{"compound": "CaCu5-type LaCo5", "space_group": "P6/mmm, hexagonal", "system": "+1.6% equibiaxial strain in (11-20)", "method": "DFT (PBE)", "density of states N(E) averaged over approximately E_F ± 0.2 eV [states/eV per atom]": 1.490, "spin polarization around the Fermi energy [%]": -79.10, "max. atomic spin moment m_s [μB]": 1.474, "expt.": "unstrained LaCo5 (P6/mmm): ordered moment = 1.76 μB (for Co, 293 K, time-of-flight neutron powder diffraction)"}
{"compound": "Ge3C", "space_group": "P-4m2, tetragonal", "system": "+1.2% equibiaxial strain in (110)", "method": "GFN1-xTB (tight binding)", "density of states N(E) averaged over approximately E_F ± 0.2 eV [states/eV per atom]": 0.019, "strain energy E_s [meV atom⁻¹]": 2.562, "average in-plane normal stress (+ tensile, − compressive) [GPa]": 1.798}
{"compound": "Fe2Pt3Ni3", "space_group": "P4mm, tetragonal", "system": "under uniaxial strain of +1% in the [001] direction", "method": "DFT (PBE)", "density of states N(E) averaged over approximately E_F ± 0.2 eV [states/eV per atom]": 0.886, "spin polarization around the Fermi energy [%]": -58.98, "max. atomic spin moment m_s [μB]": 3.038}
{"compound": "C16 Zr2Ni", "space_group": "I4/mcm, tetragonal", "system": "+1% equibiaxial strain in (001)", "method": "DFT (PBE)", "density of states N(E) averaged over approximately E_F ± 0.2 eV [states/eV per atom]": 1.123, "strain energy E_s [meV atom⁻¹]": 2.194, "average in-plane normal stress (+ tensile, − compressive) [GPa]": 1.788}
{"compound": "PdNi3", "space_group": "P4/mmm", "system": "-1.2% uniaxial strain along [110]", "method": "DFT (PBE)", "density of states N(E) averaged over approximately E_F ± 0.2 eV [states/eV per atom]": 1.713, "spin polarization around the Fermi energy [%]": -78.14, "max. atomic spin moment m_s [μB]": 0.751, "strain energy E_s [meV atom⁻¹]": 0.801, "σ (uniaxial, tension positive) [GPa]": -1.761}
{"compound": "fluorite-type CoSi2", "system": "under uniaxial strain of +3% in the [110] direction", "method": "DFT (r2SCAN)", "density of states N(E) averaged over approximately E_F ± 0.2 eV [states/eV per atom]": 0.319, "average band velocity magnitude at E_F [10⁵ m/s]": 7.798}
{"compound": "Al4TeSeP2", "space_group": "Fmm2, orthorhombic", "system": "at a pressure of 6 GPa", "method": "DFT (LDA)", "density of states N(E) averaged over approximately E_F ± 0.2 eV [states/eV per atom]": 0.322}
{"compound": "Hf3TiN4", "space_group": "Pm-3m", "system": "+2.4% uniaxial strain along [111]", "method": "WC", "density of states N(E) averaged over approximately E_F ± 0.2 eV [states/eV per atom]": 0.363}
{"compound": "ordered Si0.5Ge0.25Sn0.25", "space_group": "P3m1, trigonal", "system": "under uniaxial strain of -0.8% in the [11-20] direction", "method": "DFT (PBE)", "density of states N(E) averaged over approximately E_F ± 0.2 eV [states/eV per atom]": 0.052, "strain energy E_s [meV atom⁻¹]": 0.566, "σ (uniaxial, tension positive) [GPa]": -0.872}
{"compound": "ZrCo2", "space_group": "Fd-3m, cubic", "method": "AM05", "density of states N(E) averaged over approximately E_F ± 0.2 eV [states/eV per atom]": 1.241}
{"compound": "ThOs2Si2", "space_group": "I4/mmm", "system": "+1.5% uniaxial strain along [001]", "method": "DFT (r2SCAN)", "density of states N(E) averaged over approximately E_F ± 0.2 eV [states/eV per atom]": 0.506, "strain energy E_s [meV atom⁻¹]": 2.795, "σ (uniaxial, tension positive) [GPa]": 3.187}
{"compound": "1T-PtSe2", "system": "+1.5% biaxial (0001) strain at constant perpendicular cell length", "method": "PBE+D3(BJ)", "density of states N(E) averaged over approximately E_F ± 0.2 eV [states/eV per atom]": 0.248, "strain energy E_s [meV atom⁻¹]": 6.763, "average in-plane normal stress (+ tensile, − compressive) [GPa]": 3.551}
{"compound": "tetragonal WSi2", "space_group": "I4/mmm, tetragonal", "system": "-1% equibiaxial strain in (001)", "method": "revTPSS", "density of states N(E) averaged over approximately E_F ± 0.2 eV [states/eV per atom]": 0.088}
{"compound": "TaTi3Si4", "space_group": "Pmmm, orthorhombic", "method": "DFT (PBE)", "density of states N(E) averaged over approximately E_F ± 0.2 eV [states/eV per atom]": 0.557}
{"compound": "RuCoSi4", "space_group": "R-3m", "method": "DFT (PBE)", "density of states N(E) averaged over approximately E_F ± 0.2 eV [states/eV per atom]": 0.310}
{"compound": "AuCuIn", "space_group": "P63/mmc, hexagonal", "method": "DFT (PBEsol)", "density of states N(E) averaged over approximately E_F ± 0.2 eV [states/eV per atom]": 0.187}
{"compound": "ThPt2Si2", "space_group": "I4/mmm, tetragonal", "system": "keeping the ThNi2Si2 lattice", "method": "DFT (LDA)", "density of states N(E) averaged over approximately E_F ± 0.2 eV [states/eV per atom]": 0.493}
{"compound": "Fe3Co2Ni", "space_group": "P4/mmm, tetragonal", "method": "DFT (PBEsol)", "density of states N(E) averaged over approximately E_F ± 0.2 eV [states/eV per atom]": 1.056, "spin polarization around the Fermi energy [%]": -74.10, "max. atomic spin moment m_s [μB]": 2.706}
{"compound": "WReS2Te2", "system": "sheet", "method": "DFT (r2SCAN)", "density of states N(E) averaged over approximately E_F ± 0.2 eV [states/eV per atom]": 0.468}
{"compound": "TaMoS4", "space_group": "P-6m2", "system": "-2.4% biaxial strain in the (0001) plane", "method": "DFT (PBE)", "density of states N(E) averaged over approximately E_F ± 0.2 eV [states/eV per atom]": 0.384}
{"compound": "GeSe2", "space_group": "P-3m1", "method": "TPSS", "density of states N(E) averaged over approximately E_F ± 0.2 eV [states/eV per atom]": 0.272, "average band velocity magnitude at E_F [10⁵ m/s]": 3.315}
{"compound": "NiFe", "space_group": "P4/nmm, tetragonal", "system": "+1% equibiaxial strain in (110)", "method": "WC", "density of states N(E) averaged over approximately E_F ± 0.2 eV [states/eV per atom]": 0.926, "average band velocity magnitude at E_F [10⁵ m/s]": 3.037, "spin polarization around the Fermi energy [%]": -39.74, "max. atomic spin moment m_s [μB]": 2.534, "expt.": "unstrained Fe0.5Ni0.5 (alloy, Fm-3m): ordered moment = 2.6 μB (for Fe, neutron diffraction and magnetometry)"}
{"compound": "NbMoNi6", "space_group": "P-6m2", "method": "DFT (r2SCAN)", "density of states N(E) averaged over approximately E_F ± 0.2 eV [states/eV per atom]": 0.670}
{"compound": "HfWS4", "space_group": "P-4m2, tetragonal", "method": "rev-vdW-DF2", "density of states N(E) averaged over approximately E_F ± 0.2 eV [states/eV per atom]": 0.705}
{"compound": "MgCuPCl", "space_group": "Pmm2, orthorhombic", "system": "at a pressure of 6 GPa", "method": "DFT (LDA)", "density of states N(E) averaged over approximately E_F ± 0.2 eV [states/eV per atom]": 0.196, "average band velocity magnitude at E_F [10⁵ m/s]": 5.483}
{"compound": "W3Mn3B4", "space_group": "Amm2, orthorhombic", "system": "under uniaxial strain of +1% in the [001] direction", "method": "optB86b-vdW", "density of states N(E) averaged over approximately E_F ± 0.2 eV [states/eV per atom]": 0.564, "spin polarization around the Fermi energy [%]": 16.10, "max. atomic spin moment m_s [μB]": 1.917}
{"compound": "Al3N2As", "space_group": "P3m1, trigonal", "method": "DFT (PBE)", "density of states N(E) averaged over approximately E_F ± 0.2 eV [states/eV per atom]": 0.185, "Drude plasma energy ħω_p averaged over directions [eV]": 4.187, "ab-plane unscreened plasma frequency [eV]": 4.490, "ħω_p,c [eV]": 3.504, "directionally averaged resistivity–mean free path product [10⁻¹⁶ Ω m²]": 20.00, "bulk resistivity × MFP, basal plane [10⁻¹⁶ Ω m²]": 17.87}
{"compound": "TiHfCN", "space_group": "R-3m, rhombohedral", "system": "under uniaxial strain of -2% in the [11-20] direction", "method": "DFT (PBEsol)", "density of states N(E) averaged over approximately E_F ± 0.2 eV [states/eV per atom]": 0.307, "strain energy E_s [meV atom⁻¹]": 6.293, "σ (uniaxial, tension positive) [GPa]": -9.526}
{"compound": "NbSSe", "space_group": "P-6m2", "method": "DFT (PBE)", "density of states N(E) averaged over approximately E_F ± 0.2 eV [states/eV per atom]": 0.847}
{"compound": "TaNb2C3", "space_group": "Immm, orthorhombic", "method": "SCAN", "density of states N(E) averaged over approximately E_F ± 0.2 eV [states/eV per atom]": 0.312}
{"compound": "TaMoCSi", "space_group": "R3m", "method": "SCAN", "density of states N(E) averaged over approximately E_F ± 0.2 eV [states/eV per atom]": 0.776, "average band velocity magnitude at E_F [10⁵ m/s]": 3.906}
{"compound": "YGa2", "space_group": "P6/mmm, hexagonal", "method": "DFT (PBEsol)", "density of states N(E) averaged over approximately E_F ± 0.2 eV [states/eV per atom]": 0.418, "average band velocity magnitude at E_F [10⁵ m/s]": 6.431}